DFT-r2SCAN predicts that ZnPtLa$_2$ in No. 11 has a formation energy from the elements of -0.8 eV atom⁻¹.

r²SCAN+U gives CaVP4O12 in C2/c a K/μ of 1.75, a v$_l$ of 5.71 km/s, a transverse speed of sound of 3.25 km/s, an average elastic wave velocity v$_m$ of 3.61 km/s, a Debye temperature of 456 K and a minimum lattice contribution to the thermal conductivity of 1.2 W/(m·K).

r²SCAN+U gives UNaI$_4$Cl$_2$ in No. 5 an unsigned on-site spin magnetic moment (U, w/ SOC) of 1.22 μB.

r²SCAN+rVV10 shifted to the HSE06 gap predicts that Sr2CaCl6 in P42/mnm has a RI (long-wavelength limit) of 1.62, a high-frequency dielectric constant of 2.63, a refractive index at a wavelength of 589 nm of 1.64, an optical birefringence (λ → ∞) of 0.024, a birefringence at 589 nm of 0.025 and an Abbe value of 47.

DFT-r2SCAN predicts that Al$_{15}$Ga$_4$AuLa$_5$ in No. 107 has an unscreened free-electron (Drude) plasma energy of 3.06 eV, a smallest principal value of unscreened ħω_p of 2.75 eV, a lowest bulk plasmon energy of 13.54 eV, a Q$_{LSP}$ (−ε′/ε″) at 633 nm of 0.20, a solar absorptivity of the opaque material of 37 % and a visible light transmittance of a 10 nm film of 19 %.

DFT-r2SCAN gives PdNi$_4$Co$_3$ in No. 12 a formation energy from the elements of 0.0 eV atom⁻¹.

DFT-r2SCAN predicts that Fe$_3$NbTa$_2$ in No. 123 has a volume of 14 A^3/atom.

DFT-r2SCAN gives GaIrNiTi in No. 119 a partial DOS of Ti 3d states at E$_F$ per eV and Ti atom of 0.28, a partial DOS of Ni 3d states at E$_F$ per eV and Ni atom of 0.25, a partial DOS of Ir 5d states at E$_F$ per eV and Ir atom of 0.10, a partial DOS of Ga 4s states at E$_F$ per eV and Ga atom of 0.003 and a partial DOS of Ga 4p states at E$_F$ per eV and Ga atom of 0.087.

r²SCAN+rVV10 gives Tl$_6$SI$_4$ in No. 128 a valence-band hole effective mass within the ab plane of 0.67 m_0 and a hole effective mass along the c axis of 0.22 m_0.

r²SCAN+rVV10 gives InYSrCl$_6$ in No. 163 a formation energy from the elements of -2.4 eV atom⁻¹.

DFT-r2SCAN predicts that SrGaN in P4/nmm has an ω$_p$ of 3.41 eV, an rms electron group velocity at E$_F$ of 6.97 ×10⁵ m/s, a bulk resistivity × electron mean free path of 31.2 ×10⁻¹⁶ Ω m², a ħω_p,min of 1.98 eV, a Drude plasma energy (maximum over directions) of 3.94 eV and a ρλ product along the best axis of 24.8 ×10⁻¹⁶ Ω m².

DFT-r2SCAN gives Sn$_3$Ga$_2$Mg$_4$ in No. 2 a spectral reflectance R(λ) at 450 nm of 72 %, a spectral reflectance R(λ) at 550 nm of 70 %, a spectral reflectance R(λ) at 633 nm of 69 % and a spectral reflectance R(λ) at 650 nm of 69 %.

DFT-HSE06 gives NiTiO3 in P1 a calculated minimum vertical gap between the valence and conduction bands of 2.92 eV.

r²SCAN+rVV10 predicts that C$_7$H$_6$N$_2$O$_8$ in No. 5 has a volume of 9 A^3/atom. Experiment gives it a volume of 10.34 Å³/atom (293 K, diffraction).

DFT-r2SCAN gives CoInTiSe3 in P21/m an incompressibility of 29 GPa.

DFT-r2SCAN gives La2GaSn2 in C2/m a L* value of 76, an a* value of 1, a yellowness (b*) of 0.00 and a CIELAB chroma C* of 2.

r²SCAN+U gives FeAg$_2$F$_8$ in No. 164 a partial DOS of Ag 4d states at E$_F$ per eV and Ag atom of 0.23, a partial DOS of Fe 3d states at E$_F$ per eV and Fe atom of 0.25 and a partial DOS of F 2p states at E$_F$ per eV and F atom of 0.10.

r²SCAN+rVV10 gives Cs2HgCdCl6 in Fm-3m a formation energy from the elements of -1.7 eV atom⁻¹.

r²SCAN+rVV10 predicts that In$_{11}$Te$_{16}$ in No. 115 has a D(E$_F$) of 0.16 per eV per atom.

DFT-r2SCAN predicts that NbBiSe in No. 12 has a d$_{NN}$(Nb–Se) of 2.58 Å and a d$_{NN}$(Bi–Nb) of 3.06 Å.

r²SCAN with spin–orbit coupling predicts that HgSrGeS$_4$ in No. 40 has a VB spin splitting of 0.00 meV, a conduction-electron spin splitting of 0.00 meV and a k-linear conduction-band spin-splitting coefficient of 0.10 eV Å.

DFT-r2SCAN predicts that HfNbSn in I4/mmm has a bulk resistivity times mean free path along the axis where the product is largest of 19.6 ×10⁻¹⁶ Ω m².

DFT-HSE06 predicts that TaPuO$_6$ in No. 12 has a calculated minimum vertical gap between the valence and conduction bands of 2.24 eV.

r²SCAN+U predicts that Mn$_8$Ba$_8$O$_{23}$ in No. 38 has a ΔE$_{hull}$ of 0.0 meV/atom and a theoretical density of 5.91 g/cm^3.